crystal, space group, experiment, theory, result
manganese dioxide, R-3m, MnO2 (P42/mnm): volume = 9.21 Å³/atom (diffraction), DFT-r2SCAN, mean atomic volume 10.9 Å³/atom
Na2OsVO6, P2_1/c, -, DFT-r2SCAN, E_f -1.93 eV/atom